[HSE03] tetragonal Au4Sc (001) (space group I4/m, No. 87), thickness t = 8.1 Å: computed band gap = 0.00 eV
[HSE12s] monoclinic Al2Pt8Rh (100) (space group C2/m, No. 12), thickness t = 13.3 Å: computed band gap = 0.00 eV
[rev-vdW-DF2] monoclinic O4PbSe (space group P2_1/c, No. 14): computed band gap = 3.52 eV; vs observed: band gap = 4.3 eV (powder, diffuse reflectance)
[TM] BaAg2BiAs (space group P4/nmm), (100) surface, 9.4 Å film: computed band gap = 0.00 eV
[HSEsol+SOC] rhombohedral ordered Hf0.75Ti0.25S2 (space group R-3m, No. 166), isolated sheet, 1L: computed band gap = 1.43 eV
[r2SCAN+SOC] rhombohedral F6MgPb (space group R-3, No. 148): computed band gap = 4.07 eV
[HSE06] cubic CoGaGe (space group F-43m, No. 216): computed band gap = 0.00 eV
[HSE12s] Sc2Te4Y, thin (001)-oriented layer, ≈13-Å-thick layer with the outermost Te substituted by S, indices in the ordered crystal's lattice basis: computed band gap = 0.00 eV
[PBEsol+U] tetragonal CmCdO2 (space group P4/mmm, No. 123) (remark: doubtful): computed band gap = 0.00 eV
[PBEsol] YScAuAg (space group F-43m), (110) surface, 4.9 Å film: computed band gap = 0.00 eV
[HSEsol] tetragonal CdSeTe2Zn2 (100) (space group I-4m2, No. 119), thickness t = 6.4 Å: computed band gap = 2.04 eV
[HSE06] tetragonal Al2NbPt3 (101) (space group P4/mmm, No. 123), thickness t = 13.7 Å: computed band gap = 0.00 eV
[HSE06] Ta3Cu2AuZn6 (space group Cmmm): computed band gap = 0.00 eV
[PBEsol] rhombohedral CoGe4Pt (11-20) (space group R-3m, No. 166), thickness t = 6.1 Å: computed band gap = 0.00 eV
[HSE06] CaCo4Sn6, thin (001)-oriented layer, thickness ≈ 9 Å, indices referred to the ordered cell: computed band gap = 0.00 eV
[mBEEF] orthorhombic CrNb5 (010) (space group Cmmm, No. 65), thickness t = 13.4 Å: computed band gap = 0.00 eV
[HSE06] CrSi (space group P4/nmm), (110) surface, 10.6 Å film: computed band gap = 0.00 eV; vs observed: bulk CrSi (P213): band gap = 0 eV (metallic, no gap)
[PBEsol] monoclinic NOSc2 (010) (space group C2/c, No. 15), thickness t = 12.5 Å: computed band gap = 0.00 eV
[PBEsol] monoclinic Hg2MgSTe2 (space group Cm, No. 8): computed band gap = 0.00 eV
[HSE06] monoclinic Al3CeNiSi (space group Cm, No. 8): computed band gap = 0.00 eV
[HSE06] tetragonal PdSb2Zr (space group P4/nmm, No. 129): computed band gap = 0.00 eV
[PBEsol] orthorhombic CrTi5 (100) (space group Cmmm, No. 65), thickness t = 6.7 Å: computed band gap = 0.00 eV
[HSE06] tetragonal GaInLi2S4 (space group I-4, No. 82): computed band gap = 3.73 eV
[r²SCAN] tetragonal ordered Sr0.8Ca0.2S (100) (space group I4/mmm, No. 139), thickness t = 8.4 Å: computed band gap = 2.74 eV
[RS-DDH] tetragonal LaO2SbTe (space group I4mm, No. 107): computed band gap = 1.24 eV
[HSE06] rhombohedral AuCa4Pd2 (10-11) (space group R-3m, No. 166), thickness t = 12.7 Å: computed band gap = 0.00 eV
[HISS] orthorhombic Cs2PdSb2 (010) (space group Cmcm, No. 63), thickness t = 15.1 Å (remark: doubtful: the k-points may have missed a band edge, or a crossing of bands): computed band gap = 1.41 eV
[HISS] rhombohedral AlCMo2 (11-20) (space group R3m, No. 160), thickness t = 4.5 Å: computed band gap = 0.00 eV
[HSEsol] Ti3PdNi2 (space group P4/mmm), (101) surface, 10.8 Å film: computed band gap = 0.00 eV
[HSE06] rhombohedral Nb2Se3Ta (space group R32, No. 155): computed band gap = 0.00 eV
[HSE06] monoclinic Hg3S2Se (010) (space group Cc, No. 9), thickness t = 12.7 Å: computed band gap = 1.11 eV
[HSE06] Cs2Li3At5 (space group C2/m), (010) surface, 4.8 Å film: computed band gap = 4.35 eV